Computed values

Calculations on the (11-20) surface of GeSiCSn (space group R3m) (3.7 Å film) with PBEsol yield a computed min. direct gap of 0.952 eV.
Calculations on a (110) surface slab of gallium antimonide (about 13 Å thick, with As for the outermost Sb) with HSE06@PBE yield a computed min. direct gap of 0.806 eV.
With HSE06@PBE, we obtain for a (11-20) slab of InGaS3 (space group R3c) (12.7 Å film) a computed min. direct gap of 2.438 eV. In the lab, bulk InGaS3 (P61) shows a band gap of 2.73 eV (imaging spectroscopic ellipsometry).
With HSE06@PBE, we obtain for a (11-20) slab of ordered PbS0.5Se0.5 (space group R3m) (8.4 Å film) a computed min. direct gap of 1.690 eV. Experimentally, bulk PbS0.5Se0.5 (alloy, Fm-3m) has a band gap of 0.33 eV (300 K).